First-principles data

Crystal & Space group & Case & expt. & Theory & Remark & Result \\
\hline
La3RuZn2 & P4/mmm & -1.6% biaxial strain in the (001) plane & - & DFT (PBEsol) & - & lowest optical phonon frequency at Γ (imaginary shown as negative) 44.10 cm⁻¹ \\
AsB3O6 & C2 & - & - & DFT-LDA & - & E$_{f}$ -2.37 eV atom⁻¹ \\
tetragonal IrPt$_{2}$Pd & P4/mmm & - & - & r2SCAN+SOC & - & electronic DOS in a window of about ±0.2 eV centered on the Fermi energy 1.524 states/eV per atom \\
tetragonal Nb$_{3}$Cu$_{2}$ & I4/mmm & - & - & DFT (r2SCAN) & - & atomic volume 15.6 A^3/atom \\
tetragonal BiNbO$_{4}$ & I4$_{1}$/amd & - & BiNbO4 (Pnna): static permittivity = 41.5 (ceramic, microwave, with 0.4 wt% B2O3 sintering aid, sintered 960 C) & DFT (PBEsol) & - & ε(0) 88.0 \\
tetragonal Sr$_{2}$Mo$_{4}$Si$_{3}$GeC$_{2}$ & I4mm & - & - & DFT (r2SCAN) & - & E$_{f}$ -0.32 eV atom⁻¹ \\
tetragonal CuAgHgSiTe$_{4}$ & I$\bar{4}$ & - & - & DFT (PBEsol) & - & compression modulus 52 GPa \\
ScY3Ag2 & P4/mmm & - & - & DFT (r2SCAN) & - & electronic DOS in a window of about ±0.2 eV centered on the Fermi energy 0.950 states/eV per atom; directionally averaged bare plasma frequency 3.189 eV; basal-plane Drude plasma energy ħω_p 3.668 eV; directionally averaged resistivity–mean free path product 16.88 10⁻¹⁶ Ω m²; basal-plane resistivity scaling figure of merit (ρ$_{0λ}$) 13.00 10⁻¹⁶ Ω m²; product of resistivity and electron mean free path along the c direction 41.85 10⁻¹⁶ Ω m² \\
orthorhombic Ca$_{2}$ZnAs$_{2}$ & Cmc2$_{1}$ & - & - & r2SCAN+D3(BJ) & - & orientationally averaged effective hole mass (harmonic average) 0.313 m₀ \\
trigonal Nb$_{2}$W$_{3}$Mo$_{4}$ & P$\bar{3}$m1 & +0.5% biaxial strain in the (0001) plane & - & HISS & - & computed bandgap 0.00 eV \\
orthorhombic TiNb$_{2}$Mo$_{3}$ & Amm2 & - & - & HSE12s & - & electronic DOS in a window of about ±0.2 eV centered on the Fermi energy 0.836 states/eV per atom \\
trigonal Si$_{3}$Ge$_{2}$Sn & P3m1 & - & - & hybrid DFT (HSE06) & - & computed E$_{g}$^dir 0.389 eV \\
orthorhombic W$_{2}$RuCu & Cmmm & - & - & HISS & - & atomic volume 14.0 A^3/atom \\
tetragonal CaPtAsN & P4/nmm & - & - & DFT-LDA & - & atomic volume 16.4 A^3/atom \\
MoNb6Pd & I4/mmm & - & - & DFT (PBEsol) & without LO-TO splitting & highest Γ-point phonon frequency 240 cm⁻¹ \\
tetragonal PbGeO$_{4}$ & I$\bar{4}$m2 & on the lattice of SnGeO4 & - & hybrid DFT (HSE06) & - & computed E$_{g}$^dir 2.790 eV \\
trigonal ZnCd$_{3}$S$_{3}$Se & P3m1 & at 1 GPa & - & DFT (r2SCAN) & without LO-TO splitting & highest Γ-point phonon frequency 310 cm⁻¹ \\
galena (PbS) & Fm-3m & +4.5% shear strain between [110] and [001] & unstrained PbS (rocksalt, Fm-3m): smallest direct gap = 0.41 eV (300 K, direct) & hybrid DFT (HSE06) & - & computed E$_{g}$^dir 0.755 eV \\
triclinic Mg$_{2}$Zn$_{3}$CdO$_{6}$ & P1 & - & - & DD-r2SCANH & - & computed bandgap 3.87 eV \\
triclinic TlClBr$_{2}$ & P1 & - & - & PET-MAD-S 1.6+D3(BJ) (machine-learned potential) & - & E$_{f}$ -0.85 eV atom⁻¹ \\
trigonal SnGeSi & P$\bar{3}$m1 & +1.5% biaxial strain in the (0001) plane & - & DFT-LDA & - & electronic DOS in a window of about ±0.2 eV centered on the Fermi energy 0.050 states/eV per atom \\
rhombohedral Mg$_{2}$Hg$_{2}$Se$_{3}$Te & R3m & -1% biaxial strain in the (11-20) plane & - & DFT (r2SCAN) & - & lowest optical phonon frequency at Γ (imaginary shown as negative) 17.91 cm⁻¹ \\
W3MoC4 & P-6m2 & - & - & DFT (PBEsol) & - & E$_{f}$ -0.24 eV atom⁻¹ \\
cubic Y$_{3}$GaN & Pm$\bar{3}$m & +0.8% uniaxial strain along [001] & - & r2SCAN+SOC & - & electronic DOS in a window of about ±0.2 eV centered on the Fermi energy 0.370 states/eV per atom; E$_{strained}$ − E$_{unstrained}$ 0.778 meV/atom; applied uniaxial stress (σ > 0 for tension) 1.451 GPa \\
tetragonal CuIn$_{4}$AlS$_{8}$ & P$\bar{4}$2m & - & - & hybrid DFT (HSE06) & - & atomic volume 24.5 A^3/atom \\
tetragonal Nb$_{2}$VRh & P4/mmm & +4.5% biaxial strain in the (001) plane & - & SG4 & - & electronic DOS in a window of about ±0.2 eV centered on the Fermi energy 0.970 states/eV per atom; mean Fermi velocity ⟨v$_{F}$⟩ 3.044 10⁵ m/s; E$_{strained}$ − E$_{unstrained}$ 56.42 meV/atom; average in-plane stress (σ$_{xx}$ + σ$_{yy}$)/2 (tensile > 0) 12.47 GPa \\
tetragonal Rb$_{2}$MoF$_{4}$Br$_{2}$ & I4/mmm & - & - & hybrid DFT (HSE06) & - & lowest optical phonon frequency at Γ (imaginary shown as negative) -79.14 cm⁻¹ \\
Au2CaGeSe2Te2 & C2 & - & - & rev-vdW-DF2 & doubtful: it relaxed to a cell whose proportions differ from the given one's by over 8% & atomic volume 29.0 A^3/atom \\
cubic NiSi$_{2}$ & Fm$\bar{3}$m & +2.25% shear strain between [110] and [001] & - & DFT-LDA & - & electronic DOS in a window of about ±0.2 eV centered on the Fermi energy 0.298 states/eV per atom; mean Fermi velocity ⟨v$_{F}$⟩ 6.615 10⁵ m/s; E$_{strained}$ − E$_{unstrained}$ 1.629 meV/atom; shearing stress (τ) 1.849 GPa \\
trigonal YTlPbI$_{6}$ & P312 & - & - & DFT-LDA & - & E$_{f}$ -1.29 eV atom⁻¹ \\
cubic NbIrSi & F$\bar{4}$3m & - & NbIrSi (Pnma): volume = 14.76 Å³/atom (diffraction) & r2SCAN+SOC & - & atomic volume 17.4 A^3/atom \\
Al$_2$GaInSb$_4$ & Amm2 & - & - & DFT (r2SCAN) & without LO-TO splitting & highest Γ-point phonon frequency 324 cm⁻¹ \\